- MgZnSi2O6 (R3): MACE-MPA-0 (machine-learned potential) VRH shear modulus G 89.53 GPa, aggregate Young's modulus Y (VRH) 230.1 GPa, single-crystal elastic constant C11 392.2 GPa, single-crystal elastic constant C12 142.0 GPa, single-crystal elastic constant C13 71.86 GPa, single-crystal elastic constant C33 288.1 GPa
- Co<sub>3</sub>PtGeSi<sub>3</sub> (R3): MACE-MPA-0 (machine-learned potential) VRH shear modulus G 69.87 GPa, aggregate Young's modulus Y (VRH) 188.5 GPa, single-crystal elastic constant C11 304.4 GPa, single-crystal elastic constant C12 160.7 GPa, single-crystal elastic constant C13 152.3 GPa, single-crystal elastic constant C33 333.7 GPa
- cubic SrTiO<sub>3</sub> (Pm-3m): PBE+U VRH shear modulus G 111.6 GPa, aggregate Young's modulus Y (VRH) 273.6 GPa, single-crystal elastic constant C11 314.7 GPa, single-crystal elastic constant C12 91.57 GPa, single-crystal elastic constant C44 111.7 GPa, Poisson's ratio (Voigt–Reuss–Hill average) 0.225 [expt.: shear modulus 117 GPa (perovskite, isotropic aggregate value), Young's modulus 285 GPa, C11 316 GPa (cubic perovskite), C12 102.5 GPa (cubic, single crystal), C44 122 GPa (cubic perovskite, single crystal, 300 K, resonant ultrasound spectroscopy), Poisson's ratio 0.232 (bulk)]
- Zn<sub>4</sub>S<sub>3</sub>O (P-43m): BLYP (remark: doubtful: the differences between the cells may be largely numerical noise or rounding) VRH shear modulus G 35.25 GPa, aggregate Young's modulus Y (VRH) 91.54 GPa
- Pb<sub>3</sub>SiGe<sub>2</sub>Sn<sub>2</sub> (Fmm2): PET-OMAD-S (machine-learned potential) VRH shear modulus G 17.48 GPa, aggregate Young's modulus Y (VRH) 45.99 GPa, highest zone-center phonon frequency of the computed cell 302.9 1/cm, E<sub>mix</sub> (ref. Si<sub>2</sub>GeSn and Pb<sub>2</sub>GeSn, both Pmm2) 43.47 meV per atom
- GaAs: PBEsol VRH shear modulus G 39.49 GPa, aggregate Young's modulus Y (VRH) 98.82 GPa, single-crystal elastic constant C11 104.8 GPa, single-crystal elastic constant C12 46.87 GPa, single-crystal elastic constant C44 48.63 GPa, Poisson's ratio (Voigt–Reuss–Hill average) 0.251 [expt.: shear modulus 46.6 GPa, Young's modulus 117 GPa, C11 118.77 GPa (zincblende, single crystal, 298 K, adiabatic), C12 53.2 GPa (zincblende, single crystal, pure), C44 59.4 GPa (zincblende, single crystal, pure), Poisson's ratio 0.24]
- Ta<sub>2</sub>WN<sub>3</sub> (R32): MACE-MPA-0 (machine-learned potential) VRH shear modulus G 130.4 GPa, aggregate Young's modulus Y (VRH) 350.2 GPa, highest zone-center phonon frequency of the computed cell 448.4 1/cm, E<sub>mix</sub> (ref. WN and TaN, both P-6m2) 17.82 meV per atom
- Fe<sub>3</sub>WCo<sub>2</sub>Ni<sub>2</sub> (Cmm2): MACE-MPA-0 (machine-learned potential) VRH shear modulus G 83.73 GPa, aggregate Young's modulus Y (VRH) 218.7 GPa, highest zone-center phonon frequency of the computed cell 260.1 1/cm, E<sub>mix</sub> (ref. W<sub>2</sub>CoNi and Fe<sub>2</sub>CoNi, both Pmmm) 9.859 meV per atom
- BaSrTiMnO<sub>6</sub> (Pmmm): MACE-MPA-0 (machine-learned potential) VRH shear modulus G 93.38 GPa, aggregate Young's modulus Y (VRH) 231.0 GPa, highest zone-center phonon frequency of the computed cell 613.1 1/cm, E<sub>mix</sub> (ref. Sr<sub>2</sub>TiMnO<sub>6</sub> and Ba<sub>2</sub>TiMnO<sub>6</sub>, both P4/mmm) 3.169 meV per atom
- Ga<sub>3</sub>Al<sub>2</sub>InSb<sub>6</sub> (Cm): MACE-MPA-0 (machine-learned potential) VRH shear modulus G 14.30 GPa, aggregate Young's modulus Y (VRH) 37.59 GPa, highest zone-center phonon frequency of the computed cell 204.3 1/cm, Poisson's ratio (Voigt–Reuss–Hill average) 0.314, longitudinal wave speed c<sub>L</sub> in a polycrystal 2.926 km/s, isotropic aggregate V<sub>S</sub> 1.523 km/s
- Na<sub>3</sub>Li<sub>3</sub>CdBr<sub>8</sub> (C2/m): SevenNet-l3i5+D3(BJ) (machine-learned potential) VRH shear modulus G 13.04 GPa, aggregate Young's modulus Y (VRH) 33.08 GPa, highest zone-center phonon frequency of the computed cell 273.0 1/cm, E<sub>mix</sub> (ref. Na<sub>6</sub>CdBr<sub>8</sub> and Li<sub>6</sub>CdBr<sub>8</sub>, both Fm-3m) 15.03 meV per atom
- Ga4TeSe2S (P3m1): PBE+D3(BJ) VRH shear modulus G 20.00 GPa, aggregate Young's modulus Y (VRH) 49.41 GPa, single-crystal elastic constant C11 89.16 GPa, single-crystal elastic constant C12 23.10 GPa
- In3GaSe4 (Pm): SevenNet-0+D3(BJ) (machine-learned potential) VRH shear modulus G 12.99 GPa, aggregate Young's modulus Y (VRH) 34.33 GPa
- In<sub>3</sub>GaAs<sub>2</sub>P<sub>2</sub> (Amm2): PBEsol VRH shear modulus G 31.63 GPa, aggregate Young's modulus Y (VRH) 81.32 GPa, E<sub>mix</sub> (ref. In<sub>3</sub>GaP<sub>4</sub> and In<sub>3</sub>GaAs<sub>4</sub>, both Amm2) 5.919 meV per atom, Poisson's ratio (Voigt–Reuss–Hill average) 0.285, theoretical Vickers hardness (H<sub>v</sub>, empirical model) 4.776 GPa, longitudinal wave speed c<sub>L</sub> in a polycrystal 4.534 km/s
- Zn<sub>3</sub>F<sub>2</sub>Br<sub>4</sub> (I4/mmm): PET-MAD-S 1.6 (machine-learned potential) VRH shear modulus G 14.46 GPa, aggregate Young's modulus Y (VRH) 38.60 GPa, single-crystal elastic constant C11 52.05 GPa, single-crystal elastic constant C12 28.08 GPa, single-crystal elastic constant C13 19.47 GPa, single-crystal elastic constant C33 129.9 GPa
- CsRbKScH<sub>6</sub> (F-43m): MACE-MPA-0 (machine-learned potential) VRH shear modulus G 12.16 GPa, aggregate Young's modulus Y (VRH) 29.63 GPa, highest zone-center phonon frequency of the computed cell 1291 1/cm